monoclinic N2Y3 (space group C2/m); r2SCAN+rVV10; shear modulus: 75 GPa; Young's modulus: 184 GPa
monoclinic NiRuS4 (space group P2_1/c); r²SCAN; E_f: -0.6 eV/atom
perovskite AlCTi3; r²SCAN; E_f: -0.7 eV/atom
orthorhombic AsSSc3 (space group Pnma); r²SCAN (remark: the magnetic order is undecided); magnetic moment: 0.1 μ_B/atom
Li4Ca3P4 (space group Immm); HSE06; cell volume per atom: 18 Å^3/atom
tetragonal ordered Mg0.8Zn0.2O (space group I4/m); r²SCAN; electron density-of-states effective mass: 0.35 m0; hole density-of-states effective mass: 9.68 m0; effective electron mass m_n* in the direction of lowest mass: 0.36 m0; effective electron mass m_n* in the direction of largest mass: 0.36 m0; magnitude of the exchange splitting of the conduction band edge: 0.00 eV; minimum splitting between the top two valence bands near the VBM: 0.40 eV
Sb2AsSe (space group Cm); r2SCAN+rVV10; shear modulus: 15 GPa; Young's modulus: 40 GPa
TlMgF3 (space group Pm-3m); a hybrid's calculation of manganese's light (HSE06 ΔSCF on r2SCAN+U's structure, scaled to measurement); Mn²⁺ emission energy: 2.252 eV
rhombohedral O12Sc6W (space group R-3); r²SCAN; high-frequency dielectric constant ε_∞ (r2SCAN): 4.82
rhombohedral Nb7Ni6 (space group R-3m), (10-14) surface plane; r²SCAN; surface energy per unit area: 2.6 J/m2
orthorhombic Co3Ga2Ge2 (space group Immm), (0 1 0) surface plane; r2SCAN+rVV10; work function Φ: 4.8 eV
tetragonal Cd2CuGaTe4 (space group I-4); r2SCAN+rVV10; ρ: 5.90 g cm⁻³; signed distance to the hull of all other phases (positive above): 12 meV atom⁻¹; cohesive energy: 2.87 eV/atom